First-principles data

[r2SCAN] B16 Co15 Sb1 (Cm): V/N = 8.0 Å³ per atom
[r2SCAN] Ga1 O64 Sc31 (Cm): V/N = 10.5 Å³ per atom
[r2SCAN+rVV10] Bi2 Pb4 S7 (Cmcm): V/N = 26.0 Å³ per atom
[r2SCAN+rVV10] FeTaNb2Se10 (Pm): V/N = 22.1 Å³ per atom
[r2SCAN] Nb4 Ni4 P4 V1 (I4/m): V/N = 13.0 Å³ per atom
[revTPSS] Al3 Co4 Fe1 (Im3̄m): V/N = 11.2 Å³ per atom
[r2SCAN+rVV10] CsAuSnTe3 (C2/m): V/N = 39.0 Å³ per atom
[r2SCAN] MnNi6Ge (P4/mmm): V/N = 11.1 Å³ per atom
[r2SCAN] Si1 W1 Zr1 (Pnma): V/N = 16.8 Å³ per atom
[r2SCAN] TmPaO4 (P4/mmm): V/N = 12.5 Å³ per atom
[HSE06] In6 O12 Re1 (R3̄): V/N = 12.2 Å³ per atom
[r2SCAN] Be2 Mn1 Rh1 (Fm3̄m): V/N = 10.6 Å³ per atom
[r2SCAN] Ti4TaMo (C2/m): V/N = 16.9 Å³ per atom
[r2SCAN] Cu4 P10 Zn1 (R3m): V/N = 18.7 Å³ per atom
[r2SCAN] protoenstatite (magnesium metasilicate): V/N = 10.8 Å³ per atom; vs experiment: volume = 10.76 Å³/atom (298 K, diffraction)
[r2SCAN] Pb1 Sr2 (Pnma): V/N = 39.1 Å³ per atom; vs experiment: volume = 38.47 Å³/atom (diffraction)
[r2SCAN] Bi1 In5 (P1̄), no spin: V/N = 28.1 Å³ per atom
[r2SCANh] Hg4ZnSe5 (R3m): V/N = 27.9 Å³ per atom
[r2SCAN] chalcopyrite cadmium tin phosphide (I4̄2d): V/N = 25.5 Å³ per atom
[r2SCAN+rVV10] Au(TeO3)Br (P-1): V/N = 18.9 Å³ per atom
[r2SCAN] La1 O6 Pt1 Sb1 (P312): V/N = 13.9 Å³ per atom
[r2SCAN] Be3 Se4 Zn1 (P4̄3m): V/N = 18.5 Å³ per atom
[r2SCAN] TaMnIr2 (Fm-3m): V/N = 15.3 Å³ per atom
[r2SCAN+rVV10] Ag1 S2 Y1 (R3m): V/N = 23.4 Å³ per atom